Benchmark for SnCl4·3H2O (P21/c)

### Volume
| source | value | notes |
|---|---|---|
| r2SCAN+rVV10 | 14.35 Å³/atom | calculated |
| experiment | 14.96 Å³/atom | 150 K, diffraction |